{"compound": "AlB2-type scandium diboride", "method": "r2SCAN", "remark": "without LO-TO splitting", "highest-frequency Γ mode without LO–TO splitting [cm-1]": 754}
{"compound": "Hf2Nb2C3N", "space_group": "Pmmm", "method": "PBEsol", "remark": "without LO-TO splitting", "highest-frequency Γ mode without LO–TO splitting [cm-1]": 702}
{"compound": "K3ScCl6", "space_group": "R-3", "method": "LDA", "remark": "without LO-TO splitting", "highest-frequency Γ mode without LO–TO splitting [cm-1]": 305}
{"compound": "RbLiMgCl4", "space_group": "I4mm", "method": "PBEsol", "remark": "without LO-TO splitting", "highest-frequency Γ mode without LO–TO splitting [cm-1]": 410}
{"compound": "LiIrS2", "space_group": "P-3m1", "method": "PET-OMat-S (machine-learned potential)", "remark": "without LO-TO splitting", "highest-frequency Γ mode without LO–TO splitting [cm-1]": 341}
{"compound": "wurtzite boron phosphide", "system": "+1.6% [0001] uniaxial strain", "expt.": "unstrained BP (zinc blende, F-43m): highest zone-centre phonon = 794 cm⁻¹ (300 K, Raman scattering)", "method": "r2SCAN", "remark": "without LO-TO splitting", "highest-frequency Γ mode without LO–TO splitting [cm-1]": 813}
{"compound": "GaAl6As5Sb2", "space_group": "R3m", "method": "PET-MAD-S 1.6 (machine-learned potential)", "remark": "without LO-TO splitting", "highest-frequency Γ mode without LO–TO splitting [cm-1]": 377}
{"compound": "Mg2YSbO6", "space_group": "R-3", "method": "PBEsol", "remark": "without LO-TO splitting", "highest-frequency Γ mode without LO–TO splitting [cm-1]": 681}
{"compound": "LiSn2I5", "space_group": "C2", "method": "HSE06", "remark": "without LO-TO splitting", "highest-frequency Γ mode without LO–TO splitting [cm-1]": 233}
{"compound": "Al3Ga2PAs4", "space_group": "Imm2", "method": "HSE06", "remark": "without LO-TO splitting", "highest-frequency Γ mode without LO–TO splitting [cm-1]": 429}
{"compound": "ZrAu4", "space_group": "I4/m", "method": "HSE06", "remark": "without LO-TO splitting", "highest-frequency Γ mode without LO–TO splitting [cm-1]": 177}
{"compound": "TaNbCo2Si2", "space_group": "P-4m2", "system": "-0.75% biaxial strain in the (001) plane", "method": "PBEsol", "remark": "without LO-TO splitting", "highest-frequency Γ mode without LO–TO splitting [cm-1]": 374}
{"compound": "NaScRuH6", "space_group": "F-43m", "system": "constrained to the NaYRuH6 lattice", "method": "PBEsol", "remark": "without LO-TO splitting", "highest-frequency Γ mode without LO–TO splitting [cm-1]": 1842}
{"compound": "TiAl3-type Pd3In", "method": "HSE06", "remark": "without LO-TO splitting", "highest-frequency Γ mode without LO–TO splitting [cm-1]": 200}
{"compound": "YZrAl4", "space_group": "F-43m", "method": "HSE06", "remark": "without LO-TO splitting", "highest-frequency Γ mode without LO–TO splitting [cm-1]": 437}
{"compound": "Rb2TeO2F4", "space_group": "I4/m", "system": "-2.4% [001] uniaxial strain", "method": "r2SCAN", "remark": "without LO-TO splitting", "highest-frequency Γ mode without LO–TO splitting [cm-1]": 837}
{"compound": "BaCaIn2Al2Te8", "space_group": "P422", "system": "(001) in-plane biaxial strain of -1%", "method": "PBEsol", "remark": "without LO-TO splitting", "highest-frequency Γ mode without LO–TO splitting [cm-1]": 316}
{"compound": "TaRh2Ni", "space_group": "P4/mmm", "method": "HSE12s", "remark": "without LO-TO splitting", "highest-frequency Γ mode without LO–TO splitting [cm-1]": 247}
{"compound": "BaV2PdO8", "space_group": "P-3", "system": "(11-20) in-plane biaxial strain of +1%", "method": "r2SCAN", "remark": "without LO-TO splitting", "highest-frequency Γ mode without LO–TO splitting [cm-1]": 941}
{"compound": "HgSn2Se2Te", "space_group": "P3m1", "method": "PET-OMAD-S (machine-learned potential)", "remark": "without LO-TO splitting", "highest-frequency Γ mode without LO–TO splitting [cm-1]": 137}
{"compound": "Ir3Cu", "space_group": "Pmmm", "method": "PET-OMAD-S (machine-learned potential)", "remark": "without LO-TO splitting", "highest-frequency Γ mode without LO–TO splitting [cm-1]": 222}
{"compound": "VTiSi", "space_group": "I4/mmm", "method": "PBEsol", "remark": "without LO-TO splitting", "highest-frequency Γ mode without LO–TO splitting [cm-1]": 422}
{"compound": "SnIn2Se4", "space_group": "R-3m", "method": "LDA", "remark": "without LO-TO splitting", "highest-frequency Γ mode without LO–TO splitting [cm-1]": 195}
{"compound": "OsRuFe2P8", "space_group": "C2/m", "system": "+2% [001] uniaxial strain", "method": "r2SCAN", "remark": "without LO-TO splitting", "highest-frequency Γ mode without LO–TO splitting [cm-1]": 496}